Calculated properties

Within r2SCANh, BaDy2CuO5 [Pnma] is found to have an atomic volume of 13.6 Å³/atom. When BaDy2CuO5 (Pnma) is measured, the volume is 13.73 Å³/atom (diffraction).